[DFT-PBEsol] SnNb₂O₆ (space group C2/c): calculated widest gap in the density of states around EF = 1.721 eV, calculated gap between the highest occupied and lowest unoccupied levels = 1.721 eV [measured: optical gap = 2.3 eV (powder, diffuse reflectance)]
[DFT-r2SCAN] Hf₃PdNiAuAl₃ (space group P3): lattice parameter along the a axis = 6.690 Å, lattice constant c = 3.947 Å
[vdW-DF-cx] Zr₃N (space group R-3c), (11-20) surface, film 14.0 angstroms in thickness (remark: doubtful: it includes the strain energy of another functional's geometry): surface energy σ = 2.6 J/m^2
[MACE-MPA-0+D3(BJ) (machine-learned potential)] In₇As₅Sb₂ (space group Cm), Ge_As (site 1 of 5), substituted fraction x = 1/15: substitutional energy = 0.7 eV
[DFT (LDA)] InAl₈ (space group I4/mmm), (100) surface, film 17.6 angstroms in thickness: work function Φ = 4.2 eV
[WC] Ba₂Sr₆Ca (space group C2/m): density of states within about 0.2 eV of the Fermi energy = 1.404 states/eV per atom
[DFT-PBEsol] SrTaIr (space group P4/nmm): density of states within about 0.2 eV of the Fermi energy = 0.730 states/eV per atom, modulus of rigidity (Hill average) = 32.85 GPa, Young's modulus E in the Hill approximation = 84.27 GPa, C11 = 167.1 GPa, C12 = 70.64 GPa, C13 = 43.17 GPa
[DFT-PBEsol] Sc4Ru3Si, (110) film, about 9 Å thick (on the ordered crystal's own axes), with Ir for the outermost Ru: mean NN distance = 2.672 Å, height difference Δz between the highest and lowest atoms = 7.369 Å, distance from a substituted site to the nearest host atom in the film = 2.583 Å
[r2SCAN+D3(BJ)-ATM] Ag₃ZnIn₃ (space group P6₃/mmc), (0001) surface, film 8.9 angstroms in thickness: work function Φ = 4.2 eV
[SOGGA] HfIrCu₄ (space group F-43m), Au_Ir, substituted fraction x = 1/4: substitutional energy = -0.3 eV
[DFT-r2SCAN] CaZnAsCl, Te substituting for Cl in a sheet, 1 in 8: lattice parameter along the a axis = 4.133 Å, height difference Δz between the highest and lowest atoms = 10.40 Å, doped-site bond distance d_avg, averaged over the 3 nearest neighbours = 2.984 Å, relative change in area per atom = 0.000 %
[r2SCAN+SOC] Ba₄Ga₂O (space group P2₁/m), V_Ga⁰ (7-fold site), 28-atom supercell, referenced to the pure elements (remark: doubtful: it includes the strain energy of another functional's geometry): energy of formation = 1.4 eV
[r2SCAN+rVV10] La2Cu3MnGe4 (space group P-4m2): density of states within about 0.4 eV of the Fermi energy = 0.294 states/eV per atom, spin polarisation in the vicinity of the Fermi level = 14.29 %, largest local spin magnetic moment μ_spin = 3.930 μ_B
[DFT (LDA)] ScAlN₂ (space group C2/m): calculated widest gap in the density of states around EF = 0.700 eV, calculated gap between the highest occupied and lowest unoccupied levels = 0.700 eV
[DFT-r2SCAN] orthorhombic InS (space group Pnnm): mean atomic volume = 25 Å³ per atom [measured: volume = 23.29 Å³/atom (diffraction)]
[DFT (LDA)] Na₃CoO₂ (space group P4₂/mnm), (100) surface, film 13.9 angstroms in thickness: electron affinity (EA) = 2.0 eV